Computed values

Calculations on ZnMn2Te4 [Fd-3m] (+1.6% biaxial strain in the (110) plane, other dimensions held) with SevenNet-l3i5 (machine-learned potential) yield a total energy per atom referenced to zero strain of 5.231 meV per atom and a mean in-plane stress σ∥ (positive = tensile) of 1.815 GPa.

With LDA, we obtain for Heusler LiAg2In [Fm-3m] an average DOS within approximately ±0.2 eV of the Fermi level of 0.281 states/eV per atom and an average electron speed at the Fermi level of 12.38 10⁵ m/s.

Calculations on hexagonal Zr3C [P6322] with r2SCAN yield an average DOS within approximately ±0.2 eV of the Fermi level of 0.837 states/eV per atom.

With r2SCAN, we obtain for YGa2Al2N5 [Cm] (on the lattice of YSc2Al2N5) a calculated energy gap of 2.03 eV.

With PET-OMat-S (machine-learned potential), we obtain for rhombohedral BiAl2LaO6 [R32] a minimum optical phonon frequency ω_min at the Γ point (imaginary modes negative) of -95.93 cm-1.

Calculations on a sheet of SnSiSSe3 (on the lattice of SnGeSSe3) with PW91 (remark: doubtful) yield a valence band maximum below the vacuum level of 6.11 eV.

With PBE, we obtain for LiAg2Ga [Fm-3m] a crystallographic density Dx of 7.489 g/cm^3, a mean distance to the closest neighbouring atom of 2.761 Å, a unit-cell edge length a of 6.377 Å and a ⟨dNN⟩ (Ga site, 8-fold coordination) of 2.761 Å.

With SCAN, we obtain for cubic TiCo [Pm-3m] (remark: not the ground state) a mean atomic volume of 13.2 Å³/atom.

With rVV10, we obtain for monoclinic SnGeSSe [Pm] (-1.5% biaxial strain in the (001) plane) an effective mass of electrons of 0.27 mₑ.

Calculations on orthorhombic NiCoFe14 [Cmmm] (-1.5% biaxial strain in the (001) plane, other dimensions held) with PBE yield a mean distance to the closest neighbouring atom of 2.428 Å, a shortest Co nearest-neighbour distance of 2.428 Å and a longest Co bond length in the first coordination shell of 2.438 Å.

With optB88-vdW, we obtain for NbReS4 [P-6m2] (at 6 GPa) a mean atomic volume of 17.3 Å³/atom.

With PBE+D3(BJ), we obtain for tetragonal bismuth oxyselenide (Bi2O2Se) [I4/mmm] (-4.5% uniaxial strain along [001]) a minimum optical phonon frequency ω_min at the Γ point (imaginary modes negative) of 46.42 cm-1.

Calculations on rhombohedral Ga2AsSb [R3m] (+3% uniaxial strain along [0001]) with PBEsol yield an average DOS within approximately ±0.2 eV of the Fermi level of 0.043 states/eV per atom, a total energy per atom referenced to zero strain of 7.579 meV per atom and a uniaxial tensile stress (negative in compression) of 3.125 GPa.

Calculations on tetragonal TiZrHf2O8 [I-42m] (+2% uniaxial strain along [110], other dimensions held) with r2SCAN (remark: doubtful) yield an effective mass of electrons of 2.55 mₑ.

Calculations on a sheet of gallium selenide (GaSe) (+1.6% biaxial strain in its plane) with PBEsol yield a conduction band minimum below the vacuum level of 4.07 eV.

Calculations on orthorhombic SnZnTa2 [Pmmm] (-0.8% biaxial strain in the (001) plane) with PBE yield a minimum optical phonon frequency ω_min at the Γ point (imaginary modes negative) of -37.60 cm-1.

With r2SCAN, we obtain for wurtzite mercury sulfide [P63mc] (started as wurtzite) a mean atomic volume of 26.2 Å³/atom. As measured, HgS (F-43m) has a volume of 25.05 Å³/atom (diffraction).

With SevenNet-l3i5 (machine-learned potential), we obtain for rhombohedral NbTaNa2O6 [R3] an arithmetic mean of the Voigt and Reuss shear moduli of 51.72 GPa, a Hill-averaged Young's modulus of 134.0 GPa, a c11 of 198.2 GPa, a c12 of 71.28 GPa, a c13 of 66.17 GPa and a c33 of 179.4 GPa.

Calculations on orthorhombic lanthanum chromite (LaCrO3) [Pnma] (spins alternating (110) planes) with r²SCAN+rVV10 yield a magnetization M of 0.00 μB/atom.

Calculations on NaZnHCl2 [Pmmm] (at 5 GPa) with r2SCAN yield a calculated energy gap of 2.72 eV.

Calculations on rhombohedral GaIn3S6 [R3] with MACE-MPA-0 (machine-learned potential) yield an arithmetic mean of the Voigt and Reuss shear moduli of 21.19 GPa, a Hill-averaged Young's modulus of 58.19 GPa, a c11 of 118.5 GPa, a c12 of 73.94 GPa, a c13 of 48.57 GPa and a c33 of 114.2 GPa.

With PET-MAD-S 1.6 (machine-learned potential), we obtain for Hg2SSe [P63mc] a minimum optical phonon frequency ω_min at the Γ point (imaginary modes negative) of 18.63 cm-1.

Calculations on monoclinic Ti5CN4 [C2/m] (-1% biaxial strain in the (001) plane) with GFN1-xTB (tight binding) yield a total energy per atom referenced to zero strain of 2.164 meV per atom and a mean in-plane stress σ∥ (positive = tensile) of -4.206 GPa.

With GFN1-xTB (tight binding), we obtain for trigonal GaInN2 [P3m1] (at 6 GPa) (remark: without LO-TO splitting) a highest optical phonon frequency at Γ of 510 cm-1.